Computed values

MgCdSnGeO6 (R3), -1.5% biaxial strain in the (0001) plane | r2SCAN | hole effective mass mh* harmonically averaged over directions 1.829 m_0 | strain energy 6.501 meV atom⁻¹ | average in-plane stress (tensile positive) -6.127 GPa
NbKCl₆ (I4̄m2) | PBE+D3(BJ) (remark: doubtful) | average electron effective mass 1.57 m_0
Ge2Sn3O10 (Cmmm) | PBE | wavenumber of the lowest-lying optical phonon at the Brillouin zone centre (negative if imaginary) 72.41 cm⁻¹
HfGe₃O₈ (Immm) | vdW-DF-cx | average electron effective mass 0.24 m_0
CoMgO₂ (R3̄m) | vdW-DF2 | net magnetic moment μ 0.8 Bohr magnetons per atom
orthorhombic NaH₂N, uniaxial [001] strain of +1.5% | mBJ | average electron effective mass 0.63 m_0
Cu₂Pt (P3̄m1) | PBE (remark: without LO-TO splitting) | top zone-centre optical mode 235 cm⁻¹
TiHf₂S₆ (P3̄m1), (0001) in-plane biaxial strain of +0.8% | optB88-vdW | computed minimum direct band gap 0.372 eV
rutile TaO₂, +2.25% shear deformation between [001] and [100] | r2SCAN | density of states within about 0.2 eV of the Fermi energy 0.373 states/eV per atom
Bi₂O₂S (I4/mmm) | PBE | computed minimum direct band gap 1.637 eV
Sn₂PdAu (P3̄m1) | PET-OMat-S (machine-learned potential) | ΔEf -0.4 eV atom⁻¹
tetragonal TiBaO₃ | LDA | computed minimum direct band gap 2.179 eV [observed: smallest direct gap 3.05 eV (298 K, optical absorption)]
WVSi₄ (C2/m) | PBE | average volume per atom 13 A^3/atom
NiPtIr₂Si₄ (Pm) | SevenNet-0 (machine-learned potential) | K0 154 GPa
NbLi₄KO₅ (P1̄), (001) in-plane biaxial strain of +1.5% | PBEsol | strain energy 2.470 meV atom⁻¹ | average in-plane stress (tensile positive) 2.794 GPa
tridymite-type AlPO₄ (P6₃mc), (0001) in-plane biaxial strain of -2.4% | PET-OMAD-S (machine-learned potential) | average volume per atom 17 A^3/atom [observed: unstrained AlPO4 (P3221): volume 12.88 Å³/atom (298 K, diffraction)]